monoclinic Y₂IrO₆ [P2₁/c, no. 14] by r²SCAN, with faces that a learned potential relaxed and DFT didn't → formation energy of a 5 nm particle, from slabs that a learned potential relaxed and DFT didn't -2.365 eV per atom
orthorhombic yttrium vanadate (YVO₄) [Cmcm, no. 63] by an optimally tuned hybrid (PBE-based) → tuned share of exact exchange at short range 22.4 %, spread of the Wannier function that it's tuned on 1.06 Å²
orthorhombic TiP₂S₆ [Fdd2, no. 43], (110) facet by r²SCAN+rVV10 → surface energy 0.25 J/m2
rhombohedral La₆CoO₁₂ [R-3, no. 148] by r²SCAN+rVV10 → volume 15.5 Å³/atom
trigonal Hf₂N₂S [P-3m1, no. 164] by DFT (r2SCAN) → bulk modulus 178 GPa
SrCa(O2)2 [C2], (20-1) surface by DFT (r2SCAN) → adsorption energy of F by the try's functional -1.422 eV
monoclinic Ni₂MnTe₃ [P2₁/m, no. 11] by r²SCAN+rVV10 → exfoliation energy 26.0 meV/Å²
cubic Sc₁₆GaGe₇Se₃₂ [P-43m, no. 215] by HSEsol → net magnetic moment 0.00 μB/atom
monoclinic Cu₂MgSiSe₃S [Cm, no. 8] by hybrid DFT (HSE06) → volume 21.4 Å³/atom
Gd2BiO2 [I4/mmm] by DFT (r2SCAN) → volume 20.9 Å³/atom
C16 Zr₂Ni [I4/mcm, no. 140], (101) facet, non-spin-polarized by DFT (r2SCAN) → surface energy 1.86 J/m2
Ho3SbO7 [Cmcm] by DFT (r2SCAN) → volume 13.0 Å³/atom
Ba4CaTi5O15 [Cm] by hybrid DFT (HSE06) → calculated band gap 3.76 eV
monoclinic Hf₄CN₂ [C2/c, no. 15] by DFT (r2SCAN) → formation energy -1.48 eV/atom
tetragonal Bi₂NiO₆ [P4₂/mnm, no. 136] by r²SCAN+rVV10 → net magnetic moment 0.00 μB/atom
rhombohedral Sn₂TaNb(PO₄)₆ [R3, no. 146], (01-12) facet by DFT (r2SCAN) (remark: may be polar) → surface energy 1.04 J/m2
orthorhombic BiWO₄ [Cmcm, no. 63] by DFT (r2SCAN) → formation energy -1.91 eV/atom
ZrTiC [C2/m] by DFT (r2SCAN) → shear modulus 68 GPa, Young's modulus 173 GPa
orthorhombic FePt₅Ga₂ [Cmmm, no. 65] by DFT (r2SCAN) → shear modulus 79 GPa, Young's modulus 211 GPa
Ba6Rh [Pnma] by DFT (r2SCAN) → formation energy -0.16 eV/atom
tetragonal gadolinium orthovanadate (GdVO₄) [I4₁/amd, no. 141] by r²SCAN+U → density 5.48 g/cm³, energy above competing phases -204 meV/atom; vs expt.: density 5.47 g/cm³ (single crystal)
rhombohedral Ba₃Yb₄O₉ [R3, no. 146] by DFT (r2SCAN) → volume 16.3 Å³/atom; vs expt.: volume 16.37 Å³/atom (diffraction)
spinel magnesium indate by DFT (r2SCAN) → volume 12.8 Å³/atom
tetragonal Hf₄N₅ [I4/m, no. 87], Fe interstitial defect by DFT (r2SCAN) → binding energy of one added Fe atom -0.35 eV, volume that one added Fe atom takes up -1.6 Å³, change of the cell's net moment with one Fe atom added 3.66 μB
Sb3Te2S [P-3m1] by r²SCAN+rVV10 → density 5.96 g/cm³, energy above competing phases 10 meV/atom, cohesive energy 2.90 eV/atom, states at Fermi level 0.00 per eV per atom
rocksalt vanadium monohydride, (211) facet by DFT (r2SCAN) → work function 3.91 eV
triclinic Na₅P₃O₁₀·6H₂O [P-1, no. 2] by G₀W₀@r²SCAN → calculated least direct gap by G0W0 with spin-orbit coupling 8.50 eV, calculated excess of the least direct gap over the band gap by G0W0 with spin-orbit coupling 0.00 eV
MgZr3Ni8 [R3m] by DFT (r2SCAN) → formation energy -0.40 eV/atom
rhombohedral V₃MoO₆ [R3, no. 146] by r²SCANh → calculated least direct gap 1.21 eV, density 5.52 g/cm³, energy above competing phases 18 meV/atom
hexagonal Co₆Si₂B [P-62m, no. 189], (11-21) facet by DFT (r2SCAN) (remark: on the CoB side of (11−21), O next to Co, H to B and Co) → barrier to splitting adsorbed H2O in r2SCAN 0.78 eV, barrier to splitting gaseous H2O in r2SCAN 0.18 eV, transition-state energy for splitting H2O in r2SCAN 0.181 eV
orthorhombic LiLa₂S₃ [Pnma, no. 62] by DFT (r2SCAN) → density 4.76 g/cm³, energy above competing phases 8 meV/atom, cohesive energy 5.29 eV/atom, states at Fermi level 0.25 per eV per atom
orthorhombic CsYCdSe₃ [Cmcm, no. 63], (010) facet by r²SCAN+rVV10 → ionization energy 3.17 eV